Calculated properties

orthorhombic MnCo₂Zn₃ in Cmmm | MACE-MPA-0 (machine-learned potential) | K_0: 130 GPa
hexagonal SrRh₆Sn₃P in P6̄m2 | PET-OMAD-S (machine-learned potential) | K_0: 153 GPa
Ta5MoSi2 in P-4m2 | PET-OMat-S (machine-learned potential) | K_0: 199 GPa
trigonal lead(II) metavanadate in P3̄1m | CHGNet 0.3.0 (machine-learned potential) | K_0: 108 GPa [experiment: PbV2O6 (Pnma): bulk modulus 86.1 GPa (synchrotron powder X-ray diffraction under pressure in neon)]
hexagonal Sc₃CoGa₃Ge₂ in P6̄2m | r²SCAN | K_0: 107 GPa
tetragonal LaCoIn₆ in P4/mmm | PET-OMat-S (machine-learned potential) | K_0: 61 GPa
Pt2BiN3 in P21 | PET-MAD-S 1.6 (machine-learned potential) | K_0: 93 GPa
hexagonal Ti₆Sn₂As in P6̄2m | PBEsol | K_0: 128 GPa
monoclinic CoPt₅ in C2/m, under 16 GPa pressure | MACE-MPA-0 (machine-learned potential) | K_0: 330 GPa
rhombohedral Ni₂CuAl₄ in R3̄m | MACE-MPA-0 (machine-learned potential) | K_0: 134 GPa
triclinic cadmium diarsenate in P1̄ | MACE-MPA-0 (machine-learned potential) | K_0: 86 GPa
trigonal Cs₂LiRhF₆ in P3̄m1 | PBEsol | K_0: 27 GPa